With vdW-DF-cx, we obtain for ZrHf2S6 (space group R-3, rhombohedral) ((0001) in-plane biaxial strain of +2%) an energy difference ΔE with respect to the unstrained lattice of 8.967 meV atom⁻¹ and a direction-averaged in-plane stress σ_ip (positive for tension) of 3.221 GPa. Calculations on Ti2ZrHf2N5 (space group Imm2, orthorhombic) ((001) in-plane biaxial strain of +1%) with vdW-DF-cx yield a mean atomic volume of 11.0 A^3/atom. With GFN1-xTB (tight binding), we obtain for Ge-I a H_V (empirical estimate) of 5.034 GPa, an aggregate compressional wave velocity V_P of 4.799 km/s, a shear sound speed (polycrystalline) of 2.596 km/s and a Θ_D (elastic) of 297.5 K. In the lab, it shows a Knoop hardness of 780 kgf/mm² (diamond, 300 K), a longitudinal speed of sound of 5400 m/s (low frequency), a transverse speed of sound of 3.207 km/s (cubic, 0 K) and a Debye temperature of 374 K (pure). Calculations on Se (space group P3121) (-2.4% biaxial strain in the (0001) plane) with revPBE+D3(BJ) yield a lowest ω_opt(Γ) (< 0 if imaginary) of 138.1 cm⁻¹. With r2SCAN, we obtain for cubic WNiSr2O6 a mean atomic volume of 12.3 A^3/atom. Experiment gives WNiSr2O6 (I4/m) a volume of 12.22 Å³/atom (diffraction). With r2SCAN, we obtain for sinoite (Si2N2O) ((001) in-plane biaxial strain of -2.4%, no out-of-plane cell relaxation) an energy difference ΔE with respect to the unstrained lattice of 14.02 meV atom⁻¹ and a direction-averaged in-plane stress σ_ip (positive for tension) of -7.685 GPa. With SevenNet-0 (machine-learned potential), we obtain for Pd2Ni6Ge7Si (space group Pm) (+1% biaxial strain in the (001) plane) an energy difference ΔE with respect to the unstrained lattice of 1.082 meV atom⁻¹ and a direction-averaged in-plane stress σ_ip (positive for tension) of 1.217 GPa. With LDA, we obtain for MnAuSb (space group P4/nmm) (remark: not the ground state) a mass density of 10.76 g cm⁻³, an average distance from each atom to its closest neighbor of 2.606 Å, a lattice parameter a of 4.609 Å, a c lattice constant of 5.429 Å and a mean bond length between the Mn site and its 10 nearest neighbours of 2.867 Å.